First-principles data

According to DFT-r2SCAN, a random alloy of Zr0.733Y0.267Si (Cmcm) has an atomic volume of 19 Å^3/atom.

At the DFT-r2SCAN level, a random alloy of Ti0.25Sc0.75Au4 (I4/m) shows an atomic volume of 18 Å^3/atom.

At the DFT-r2SCAN level, Heusler ScCu2In shows an atomic volume of 16 Å^3/atom. Experimentally, it has a volume of 16.09 Å³/atom (diffraction).

According to r²SCAN+rVV10, a random solid solution of InAsSb (62.2% Sb) (No. 216) has an atomic volume of 32 Å^3/atom.